- tetragonal SrHfCuAs2 (space group I-4m2, tetragonal): PET-OMat-S (machine-learned potential) B_0 58 GPa
- KInO2 (space group P-3m1): SevenNet-0 (machine-learned potential) B_0 84 GPa
- tetragonal Zr4Ta4HgAu3 (space group I4mm, tetragonal): MACE-MPA-0 (machine-learned potential) B_0 139 GPa
- hexagonal FeNiAs (space group P-62m, hexagonal): SevenNet-0 (machine-learned potential) (remark: not the ground state) B_0 113 GPa
- VRh2Ag (space group Ama2): DFT (PBEsol) B_0 223 GPa
- cubic Mg3Co4Si4 (space group I-43m, cubic): DFT (PBEsol) B_0 131 GPa
- CuPtAg4 (space group C2/m): PET-MAD-S 1.6 (machine-learned potential) B_0 116 GPa
- YZr2Au (space group P4mm): MACE-MPA-0 (machine-learned potential) B_0 77 GPa
- W3TaRh2 (space group Fmm2): PET-MAD-S 1.6 (machine-learned potential) B_0 261 GPa
- MgRuGa (space group Cmcm): MACE-MPA-0 (machine-learned potential) B_0 77 GPa
- rhombohedral LaPt2Al (space group R-3m, rhombohedral): PET-OMAD-S (machine-learned potential) B_0 98 GPa
- Hf2ZrTaTi8 (space group C2/m): DFT (PBEsol) B_0 123 GPa
- Sc3SeS2 (space group Immm): DFT (PBEsol) B_0 103 GPa
- tetragonal ordered HgS0.5Se0.25Te0.25 (space group P-4m2, tetragonal): PET-MAD-S 1.6 (machine-learned potential) B_0 48 GPa
- monoclinic TaPt2S3TeSe2 (space group Cm, monoclinic): rVV10 B_0 42 GPa
- tetragonal Ti3CuZn2 (space group P4/mmm, tetragonal): HSE06 hybrid DFT B_0 114 GPa
- cubic Mg3GaN (space group Pm-3m, cubic): r2SCAN meta-GGA B_0 82 GPa
- hexagonal Sr2FeAuP2 (space group P-6m2, hexagonal): PET-OMat-S (machine-learned potential) (remark: not the ground state) B_0 51 GPa
- tetragonal ordered Ta1.5Nb0.5VC3 (space group P4mm, tetragonal): DFT (PBEsol) B_0 327 GPa
- cubic MgZnAl (space group F-43m, cubic): DFT (PBEsol) B_0 60 GPa
- Nb2OsNiSn2 (space group I-42d): DFT (PBEsol) B_0 170 GPa
- rhombohedral ordered In0.2Ga0.4Al0.4N (space group R3m, rhombohedral): DFT (PBEsol) B_0 178 GPa
- SnPbHgO2Cl2 (space group Cm): DFT (PBEsol) B_0 29 GPa
- rhombohedral YGaO3 (space group R32, rhombohedral): PET-MAD-S 1.6 (machine-learned potential) B_0 173 GPa
- V2CSn MAX phase (space group P63/mmc): DFT (PBEsol) B_0 148 GPa
- cubic Au2S (space group Pn-3m, cubic), at 1 GPa: DFT (PBEsol) B_0 87 GPa; vs expt.: Au2S (cubic cuprite-type, Pn-3m) at ambient pressure: bulk modulus = 16.4 GPa (powder, 300 K, diamond-anvil cell synchrotron XRD)
- monoclinic CaP4 (space group P21/c, monoclinic): PET-OMAD-S (machine-learned potential) B_0 50 GPa
- tetragonal Ca2H2BrI (space group P4mm, tetragonal): PET-MAD-S 1.6+D3(BJ) (machine-learned potential) B_0 31 GPa
- monoclinic Co2NiIn3 (space group C2/m, monoclinic): DFT (PBEsol) B_0 130 GPa
- monoclinic NiPdAg2O4 (space group P2/m, monoclinic): DFT (PBEsol) B_0 134 GPa
- orthorhombic Ti4AuAg (space group Cmmm, orthorhombic): EAM (force field) (remark: doubtful: it relaxed to a cell whose proportions differ from the given one's by over 8%) B_0 104 GPa
- rhombohedral LuLaC2 (space group R-3m, rhombohedral): SevenNet-l3i5 (machine-learned potential) B_0 132 GPa